DFT results

r²SCAN+rVV10 predicts that Nb1 S2 Se2 W1 (space group R3m, No. 160) has a volume of 20.0 Å³/atom.

HSE12 gives Ga1 In1 O8 W2 (space group Imm2, No. 44) (at 3 GPa) a volume of 11.0 Å³/atom.

HSE gives As2 B3 Sb1 (space group Imm2, No. 44) (under uniaxial strain of +3% in the [010] direction, other dimensions fixed) a calculated smallest direct gap of 1.823 eV.

r²SCAN predicts that TlNbO3 (space group R3m) has a highest zone-centre vibration of the computed cell of 856.7 cm⁻¹.

optB88-vdW gives As2 Cu1 Ga3 Te2 (space group P-4m2, No. 115) (remark: doubtful: it includes the strain energy of another functional's geometry) an energy of formation of -0.28 eV/atom.

r²SCAN+D3(BJ) predicts that Ga2AlP2As (space group I-4m2) has a calculated band gap of 1.80 eV.

GGA-PBEsol gives Cd1 Mg1 S1 Se1 (space group P63mc, No. 186) a static permittivity of 8.5.

HSE gives Ag1 In1 Se3 Sr1 (space group Cmcm, No. 63) (in the SrYAgSe3 lattice) a calculated smallest direct gap of 0.741 eV.

r²SCAN gives Ga2 In2 P1 Sb3 (space group Cm, No. 8) (at 3 GPa) a volume of 28.0 Å³/atom.

GGA-PBEsol predicts that L21 NbCo2Al has a volume of 12.8 Å³/atom.

HSE03 predicts that Ge1 P1 Ta1 (space group P4/nmm, No. 129) has a density of states within about 0.2 eV of the Fermi level of 0.155 states/eV per atom, a shear modulus (Hill average) of 119.6 GPa, a Young's modulus (Hill average) of 292.7 GPa, an elastic constant C11 of 318.9 GPa, an elastic constant C12 of 104.5 GPa and an elastic constant C13 of 78.83 GPa.

GGA-PBEsol predicts that Ba8 Ge3 O16 Si1 (space group Pm, No. 6) (remark: doubtful) has a hole mass (harmonic mean over directions) of 2.966 m_e.

GGA-PBEsol gives Na2HgBr4 (space group Cmmm) a bulk modulus of 14 GPa.

MS0 predicts that Hf5 Ta3 V4 (space group I4mm, No. 107) has a volume of 17.7 Å³/atom.

GGA-PBEsol predicts that SrCaO2 (space group Pnma) has a hole mass (harmonic mean over directions) of 1.280 m_e.

GGA-PBEsol gives Au1 Ga1 (space group P21/m, No. 11) a volume of 17.1 Å³/atom. Experimentally, Au1 Ga1 (Pnma) has a volume of 17.14 Å³/atom (diffraction).

N12 gives Au2 Ga2 Se1 Te3 (space group C2, No. 5) (ε_biax = -3.6% in the (001) plane) a volume of 27.4 Å³/atom.

HSEsol predicts that Cd1 Si1 Sr2 (space group Amm2, No. 38) (remark: without LO-TO splitting) has a top optical phonon of 234 cm-1.

optPBE-vdW gives Pt1 S6 Sn1 Zr1 (space group P3m1, No. 156) a calculated band gap of 0.70 eV.

r²SCAN+SOC gives Rh2Cu3 (space group R-3m) (+0.5% biaxial strain in the (0001) plane) a volume of 12.6 Å³/atom.

MACE-MPA-0 (machine-learned potential) gives Cu2 Ni3 Y1 (space group P6/mmm, No. 191) (ε_biax = -0.75% in the (0001) plane) (remark: without LO-TO splitting) a top optical phonon of 277 cm-1.

GGA-PBEsol gives Ba2 Ca1 Se3 (space group P-3m1, No. 164) (remark: without LO-TO splitting) a top optical phonon of 213 cm-1.

GGA-PBEsol predicts that strontium aluminum niobate (space group P4/mmm, No. 123) has a calculated band gap of 0.54 eV.

PET-OMat-S (machine-learned potential) gives Cu1 Ni1 Y1 Zn1 (space group R3m, No. 160) a lowest optical phonon at the zone centre (negative if imaginary) of 93.39 cm⁻¹.

WC predicts that C4 Hf1 Mo2 Ta1 (space group Cmmm, No. 65) has a density of states within about 0.2 eV of the Fermi level of 0.432 states/eV per atom.

GGA-PBEsol gives K1 O5 Sb1 Zr1 (space group C2/c, No. 15) (remark: without LO-TO splitting) a top optical phonon of 834 cm-1.

r²SCAN gives Rh1 Ta5 (space group P4/mmm, No. 123) (ε_biax = -2% in the (001) plane) a density of states within about 0.2 eV of the Fermi level of 0.742 states/eV per atom and a mean in-plane stress, positive in tension of -6.069 GPa.

vdW-DF-cx gives Heusler Co2MnGa (space group Fm-3m) (+2% biaxial strain in the (111) plane, other dimensions held) a net moment of 1.03 μB/atom. In experiments on unstrained Co2MnGa (L21 full Heusler (Cu2MnAl type), Fm-3m), the saturation moment per atom is 1.012 μB (magnetometry).

SCAN+rVV10 gives HfMo (space group Fd-3m) a volume of 17.6 Å³/atom.

rSCAN gives Cd2 Hg1 S2 Te1 (space group P3m1, No. 156) (remark: doubtful: it includes the strain energy of another functional's geometry) an energy of formation of -0.52 eV/atom.

DFT-LDA predicts that Ag1 Cl7 Cs1 Rb1 (space group I-4m2, No. 119) has a calculated band gap of 0.85 eV.

r²SCAN+SOC predicts that Mg2ScPd3 (space group P4/mmm) (+3% uniaxial strain along [110]) (remark: doubtful) has an energy relative to the unstrained cell of 5.625 meV/atom.